When BiAsSeTe₂ (R3m) is calculated with PET-OMat-S+D3(BJ) (machine-learned potential), the modulus of rigidity (Hill average) is 20.53 GPa, the Hill-averaged Young's modulus is 52.30 GPa, the elastic modulus C11 is 72.58 GPa, the elastic modulus C12 is 19.41 GPa, the elastic modulus C13 is 27.86 GPa and the elastic modulus C33 is 52.57 GPa. When AlGaP₂ (P4̄m2) is calculated with DFT-PBE, the D_calc is 3.157 g/cm^3, the avg. NN distance r_NN is 2.382 Å, the lattice parameter a is 3.895 Å, the cell parameter along the c axis is 5.501 Å and the mean distance between the aluminum site and the 4 closest atoms is 2.380 Å. When LiMn₂O₃ (C2/c) is calculated with DFT-HSE06 (remark: not the ground state), the calculated E_g is 0.0 eV. We ran HSE06@PBE on ZnSnO₃ (R32) ((0001)-plane biaxial strain: -1.2%) and found that its calculated E_g^dir is 2.862 eV. In experiments on unstrained ZnSnO3 (R-3), the optical gap is 3.7 eV (at an unstated temperature, by optical absorption).